Calculated properties

Task: estimate the DFT-PBEsol result for ScBiGa$_{2}$O$_{6}$ (scandium bismuth gallium oxide) (space group R3).
Answer: static dielectric constant 26.4

Q: What does DFT-PBEsol give for ordered Mg$_{0.5}$Hg$_{0.5}$Se$_{0.25}$S$_{0.75}$ (space group Fmm2) (remark: doubtful)?
A: The static dielectric constant is 12.6.

Q: What does DFT (LDA) give for cubic AlP?
A: The static dielectric constant is 10.5.
Experimentally, it has a static permittivity of 9.8 (compilation).

Q: What does DFT-PBEsol give for ordered Cd$_{0.8}$Zn$_{0.2}$Se (space group I$\bar{4}$m2) (remark: doubtful)?
A: The static dielectric constant is 12.1.